First-principles data

monoclinic Fe₂InP (space group P2₁, No. 4); PBEsol; total magnetic moment per atom: 0.55 μB/atom
BAs (space group P63/mmc), +4.5% uniaxial strain along [11-20], other dimensions held; GFN1-xTB (tight binding) (remark: without LO-TO splitting); ω_max(Γ): 773 cm-1 [experimental value: unstrained BAs (zinc blende, F-43m): highest zone-centre phonon 697.7 cm⁻¹ (single crystal, Raman spectroscopy)]
cubic Na₃NbSe₄ (space group I4̄3m, No. 217); LDA; softest optical mode frequency at q = 0 (negative if unstable): 80.06 cm-1
orthorhombic ZrSnGe₂O₈ (space group Cmmm, No. 65); SCAN; computed direct band gap: 2.399 eV
trigonal HfTi₂MoN₄ (space group P3m1, No. 156), P = 6 GPa; PBE; near-Fermi-level density of states (DOS, window half-width ≈ 0.2 eV): 0.571 states/eV per atom
Al8AsP3Sb4 (space group R3m), +2% uniaxial strain along [11-20]; PBE; computed bandgap: 0.27 eV
trigonal As₂Te₂ClI (space group P3m1, No. 156); PBE+D3(BJ); elastic stiffness constant C33: 35.58 GPa; elastic stiffness constant C44: 13.94 GPa; VRH Poisson's ratio: 0.243
tetragonal Cu₂NF (space group P4̄m2, No. 115); PET-MAD-S 1.6 (machine-learned potential) (remark: without LO-TO splitting); ω_max(Γ): 664 cm-1
rhombohedral Ga₆InN₇ (space group R3̄m, No. 166); PBEsol; electron effective mass: 0.22 mₑ
orthorhombic HfTiN (space group Pmn2₁, No. 31); r2SCAN (remark: doubtful: it includes the strain energy of another functional's geometry); heat of formation: -1.41 eV atom⁻¹
cubic Ba₂SnRuO₆ (space group Fm3̄m, No. 225); SevenNet-l3i5 (machine-learned potential); bulk modulus K: 149 GPa
tetragonal CaCoNiAs₂ (space group I4̄m2, No. 119); PBE; total magnetic moment per atom: 0.20 μB/atom
monoclinic SnSi₃O₈ (space group P2/m, No. 10), under uniaxial strain of -0.75% in the [001] direction; HSE06@PBE; computed direct band gap: 5.043 eV
rhombohedral SrPb₂Zr₂Nb₂O₁₂ (space group R3̄m, No. 166); HSE06@PBE; computed direct band gap: 4.122 eV
tetragonal NaMgBi (space group P4/nmm, No. 129); PET-MAD-S 1.6 (machine-learned potential); bulk modulus K: 27 GPa
Pb2MnNiO5 (space group Ima2); PBE+U; unit-cell parameter a: 16.10 Å; unit-cell parameter b: 5.652 Å; c-axis lattice parameter: 5.660 Å
hexagonal HfMoN₂ (space group P6̄m2, No. 187), ε_biax = +1.5% in the (0001) plane; PBEsol; unit-cell parameter a: 3.022 Å; c-axis lattice parameter: 5.447 Å; density ρ: 11.66 g/cm³; mean NN distance: 2.194 Å; minimum first-shell distance around Hf: 2.255 Å; longest Hf bond length in the first coordination shell: 2.255 Å
β-Sn (space group I41/amd), -3% biaxial strain in the (001) plane; PBE+SOC; near-Fermi-level density of states (DOS, window half-width ≈ 0.2 eV): 0.463 states/eV per atom; average Fermi velocity: 12.24 10⁵ m/s
rhombohedral Sc₂GaAlO₆ (space group R3, No. 146); PBE (remark: doubtful); hole effective mass m_h* harmonically averaged over directions: 1.109 mₑ
KLaZrNbO6 (space group F-43m), at 5 GPa; PBE; near-Fermi-level density of states (DOS, window half-width ≈ 0.2 eV): 0.255 states/eV per atom
tetragonal CsRbCl₂ (space group P4/mmm, No. 123), ε_biax = +2% in the (001) plane; PBE; unit-cell parameter a: 4.185 Å; c-axis lattice parameter: 8.177 Å; density ρ: 3.354 g/cm³; mean NN distance: 3.575 Å; minimum first-shell distance around Cl: 3.553 Å; longest Cl bond length in the first coordination shell: 4.242 Å
19H-SiC (space group P3m1, No. 156), ε_biax = +0.75% in the (112̄0) plane; Tersoff (force field); total energy per atom referenced to zero strain: 1.928 meV atom⁻¹; mean in-plane stress (negative in compression): 4.155 GPa
monoclinic ZrTi₅N₆ (space group C2/m, No. 12), ε_biax = -1% in the (001) plane; PET-OMat-S (machine-learned potential); total energy per atom referenced to zero strain: 3.451 meV atom⁻¹; mean in-plane stress (negative in compression): -5.584 GPa
trigonal SnSiGe₂ (space group P31m, No. 157), ε_biax = +1.5% in the (0001) plane; PBEsol; computed bandgap: 0.00 eV